First-principles data

- rock-salt MgO, +3% shear, axes [001] and [110]: DSH theoretical bandgap energy 8.34 eV; vs measured: unstrained MgO (rock salt, Fm-3m): band gap = 7.83 eV
- monoclinic Na₄HClBr₂ (P2/m): LDA theoretical lowest direct bandgap 3.600 eV
- orthorhombic Sr₂Zn₂Al (Immm): HSE12s average volume per atom 27.5 Å3/atom
- trigonal ZrPt₂S₂Te₄ (P3m1): r2SCAN+rVV10+SOC theoretical bandgap energy 0.00 eV
- orthorhombic ZrNb₂C (Cmmm): HSE06 theoretical bandgap energy 0.00 eV
- orthorhombic Hf₃NiN (Cmcm): PBEsol (remark: without LO-TO splitting) maximum zone-center phonon frequency (no LO-TO splitting) 521 cm-1
- tetragonal SrPdIrGe₂ (I-4m2): PBEsol C33 121.2 GPa, C44 59.39 GPa, Drude plasma energy ħω_p averaged over directions 4.145 eV, in-plane Drude plasma frequency 4.068 eV, intraband plasma frequency ω_p (E ∥ c) 4.295 eV, directionally averaged resistivity–mean free path product 14.20 10⁻¹⁶ Ω m²
- orthorhombic ScBiO₄ (Cmmm): B3LYP theoretical lowest direct bandgap 1.987 eV
- monoclinic Ge₃C (C2/m): r2SCAN D_calc 5.637 g/cm3, mean nearest-neighbour distance 2.023 Å, lattice parameter along the a axis 12.14 Å, b-axis length 3.592 Å, length of lattice vector c 6.304 Å, angle between the a and c axes of the conventional cell 99.85 deg
- rhombohedral Li₂ZrCl₆ (R-3): optB88-vdW lowest q = 0 optical phonon frequency ν_opt (minus sign if imaginary) 90.90 cm-1
- monoclinic Sc₂Te₂Se (Cc): DSH theoretical bandgap energy 1.35 eV
- tetragonal IrPtGe₄ (P4/mmm): PBEsol (remark: without LO-TO splitting) maximum zone-center phonon frequency (no LO-TO splitting) 227 cm-1
- tetragonal Mg₅Co (P4/mmm): SCAN average DOS within approximately ±0.2 eV of the Fermi level 0.411 states/eV per atom
- W2S3Se (Imm2): LDA average DOS within approximately ±0.4 eV of the Fermi level 0.456 states/eV per atom
- rhombohedral ordered Ga₀.₇₅Al₀.₂₅As₀.₇₅Sb₀.₂₅ (R3m), +3.6% shear, axes [0001] and [1-100]: PET-OMat-S+D3(BJ) (machine-learned potential) lowest q = 0 optical phonon frequency ν_opt (minus sign if imaginary) 38.66 cm-1
- tetragonal HfZrMoPd (P4mm): PBEsol average DOS within approximately ±0.2 eV of the Fermi level 0.657 states/eV per atom, mean magnitude of the group velocity on the Fermi surface 3.846 10⁵ m/s, arithmetic mean of the Voigt and Reuss shear moduli 57.21 GPa, E_VRH 153.7 GPa, C11 258.3 GPa, C12 129.4 GPa